DFT results

Compound; Symmetry; Method; Formation energy [eV per atom]; experimental value
Ti3N; P6_3/mmc; r2SCAN meta-GGA; -1.0; -
Sc2TiO5; Cmc21; HSE06 hybrid DFT; -3.6; -
BiMg2O2(PO4); Pnma; r2SCAN meta-GGA; -2.5; -
Y3ZnS2; Immm; r2SCAN meta-GGA; -1.6; -
Sr3ZnIn; Cmcm; r2SCAN meta-GGA; -0.3; -
Hf6CO2; P-31m; r2SCAN meta-GGA; -1.5; -
strontium disilicide (SrSi2); P-3m1; r2SCAN meta-GGA; -0.4; SrSi2 (I41/amd): formation enthalpy -120.9 kJ/mol (298 K, Knudsen effusion mass spectrometry and weight loss)
ThTaN3; Pnma; r2SCAN meta-GGA; -1.7; -